Simulation summary

CrFeLa2O6 (P2_1/c) by r2SCAN+U -> computed bandgap 2.36 eV
Ca2CuFeN2 (P42/mcm) by r2SCAN -> highest magnetic moment on any atom 2.37 Bohr magnetons, saturation magnetisation μ_0M_s 0.00 T, E(lowest non-FM order) − E(FM) -30.3 meV per magnetic atom
VMnO4 (C2/m) by r2SCAN+U+rVV10 -> E_form -2.18 eV atom⁻¹
WCoCdHgO6 (P1) by r2SCAN+U -> crystal density 7.46 g/cm³, energy relative to competing phases 193 meV atom⁻¹
C54 TiSi2 (Fddd) by PBE -> E_form -0.56 eV atom⁻¹; vs experiment: formation enthalpy = -42.9 kcal/mol (298 K)
Au2RbCs (C2/c) by r2SCAN -> net magnetization 0.00 μ_B/atom
Cu2FeSnSe4 (copper iron tin selenide) (I-42m) by r2SCAN -> net magnetization 0.00 μ_B/atom
PtAl (Fm-3m) by r2SCAN -> E_form -0.62 eV atom⁻¹; vs experiment: PtAl (P213): formation enthalpy = -47.95 kcal/mol (298 K)
Y3Fe5O12 (yttrium iron garnet) (Ia-3d) by r2SCAN+U -> computed bandgap 2.24 eV; vs experiment: band gap = 3.0 eV
ZrHfO2 (P-6) by r2SCAN -> bulk modulus K 216 GPa
Tl2HgSnS4 (I-42m) by r2SCAN -> crystal density 6.74 g/cm³, energy relative to competing phases 10 meV atom⁻¹, cohesive energy per atom 2.89 eV atom⁻¹; vs experiment: density = 6.876 g/cm³ (tetragonal, calculated from X-ray cell)
CrNa2Cl4 (C2/c) by r2SCAN+U+rVV10 -> crystal density 2.32 g/cm³, energy relative to competing phases 52 meV atom⁻¹
CsClO4 (caesium perchlorate) (I4_1/amd) by HSE06 -> computed bandgap 7.70 eV
La3CsO5 (R3m) by r2SCAN -> E_form -3.25 eV atom⁻¹
Fe2SrO4 (Ama2) by r2SCAN+U -> E_form -2.13 eV atom⁻¹
MgCN2 (I-42d) by PBE -> shear modulus 139 GPa, tensile modulus 349 GPa
PtCa2H4 (I4/mmm) by HSE06 -> computed bandgap 0.33 eV
BiBa3O3I3 (P2_1/m) by HSE06 -> computed bandgap 4.28 eV
GdRh2SiB (I4mm) by PBE -> net magnetization 0.00 μ_B/atom
Cs2HfCl6 (caesium hafnium chloride) (P-3m1) by HSEsol -> computed bandgap 5.51 eV; vs experiment: Cs2HfCl6 (Fm-3m): optical gap = 5.6 eV (powder, photoluminescence excitation maximum of the intrinsic 375 nm emission)
MnF4 (manganese(IV) fluoride) (I4/mmm) by r2SCAN+U -> highest magnetic moment on any atom 2.32 Bohr magnetons, saturation magnetisation μ_0M_s 0.00 T, E(lowest non-FM order) − E(FM) -20 meV per magnetic atom
V3Cr2TlS8 (Cm) by r2SCAN -> V/N 18.5 Å^3/atom
Ir3Fe (Pmm2) by r2SCAN -> crystal density 19.03 g/cm³, energy relative to competing phases 30 meV atom⁻¹, cohesive energy per atom 6.59 eV atom⁻¹, DOS(EF) 0.65 per eV per atom; vs experiment: Ir3Fe (chengdeite, Pm-3m): density = 19.3 g/cm³ (X-ray density)
LaKFr2Cl6 (R-3) by r2SCAN0 -> computed direct gap Eg^dir 7.46 eV, crystal density 3.69 g/cm³, energy relative to competing phases 1 meV atom⁻¹
Ta2Ti3S6 (R-3m) by r2SCAN+D3 -> E_form -1.47 eV atom⁻¹
Tc9MoLi11O40 (Amm2) by r2SCAN -> crystal density 3.55 g/cm³, energy relative to competing phases 18 meV atom⁻¹, cohesive energy per atom 5.00 eV atom⁻¹
Ni4EuB (P6/mmm) by PBE -> computed bandgap 0.00 eV
C15 Laves phase Pt2Ba by r2SCAN -> crystal density 13.74 g/cm³, cohesive energy per atom 5.33 eV atom⁻¹, DOS(EF) 0.46 per eV per atom
Cs2FeO5P (Cc) by r2SCAN+U -> E_form -2.27 eV atom⁻¹
Sn2(PO4)Cl (Ama2) by r2SCAN+rVV10 -> shear modulus 23 GPa, tensile modulus 57 GPa
AuTeCl (P21/m) by r2SCAN+D4 -> V/N 27.7 Å^3/atom
KPdF3 (Pm-3m) by HSE06 -> E_form -2.03 eV atom⁻¹